* La6Te4SO (C2/m), 2 GPa: DFT-r2SCAN min. optical phonon freq. at Γ (imag. as negative) 52.33 1/cm
* Ag3As11 (Cm), -1% (001) biaxial strain: DFT-HSE06 (remark: without LO-TO splitting) highest Γ-point phonon frequency 284 1/cm
* Sn6S5Se (P-3m1): r²SCAN+SOC formation energy -0.40 eV per atom
* W2TiSi2C5 (R3m), [0001] axis strained uniaxially by +3%: DFT-PBEsol V/N 11.9 Å³/atom
* NiSiGe (F-43m), on the lattice of NiAlGe: DFT-PBEsol DOS within ~0.2 eV of E_F 0.340 states/eV per atom, average band velocity magnitude at E_F 7.473 10⁵ m/s, maximum site-projected spin moment 0.000 μ_B, ħω_p (directional average) 6.190 eV, direction-averaged ρλ 10.97 10⁻¹⁶ Ω m²
* Ga3AlN4 (P3m1), -2.4% (0001) biaxial strain: DFT-r2SCAN calculated E_g^dir 2.833 eV; vs measured: Ga3AlN4 (alloy, P63mc): band gap = 3.95 eV (film, 106 nm, 300 K, spectroscopic ellipsometry)
* HfPt2S2Se4 (Cm): r²SCAN+D3(BJ) min. optical phonon freq. at Γ (imag. as negative) 28.99 1/cm
* CaRuCoAs2 (I-4m2): MACE-MPA-0 (machine-learned potential) (remark: doubtful: it relaxed to a cell whose proportions differ from the given one's by over 8%) V/N 17.7 Å³/atom
* Sn2Zn2Se3Te (Cm): HSEsol (remark: doubtful) effective mass of electrons 0.23 m0
* Ta2VN3 (Amm2): DFT-r2SCAN formation energy -1.29 eV per atom
* Li2Tl2STe3 (C2), +1% (001) biaxial strain: DFT-HSE06 (remark: without LO-TO splitting) highest Γ-point phonon frequency 356 1/cm
* SnSi3 (Pmmn), -4.5% [010] uniaxial strain, lateral dimensions fixed: GFN1-xTB (tight binding) strain energy 22.34 meV atom⁻¹, σ_uniaxial (tensile > 0) -6.742 GPa
* ScZr3N (Pm-3m): PET-OMAD-S (machine-learned potential) Hill-averaged shear modulus G_H 54.16 GPa, Hill Young's modulus E_H 141.7 GPa, single-crystal elastic constant C11 184.6 GPa, single-crystal elastic constant C12 92.07 GPa, single-crystal elastic constant C44 60.18 GPa, polycrystalline Poisson's ratio ν (Hill average) 0.308
* MgY4Ga3 (P4/mmm): DFT-r2SCAN formation energy -0.54 eV per atom
* LaHBr2 (P63/mmc): rVV10 calculated E_gap 3.53 eV
* SrCu2O2 (I41/amd), +1.5% (001) biaxial strain: DFT-r2SCAN strain perpendicular to the (001) plane -1.007 %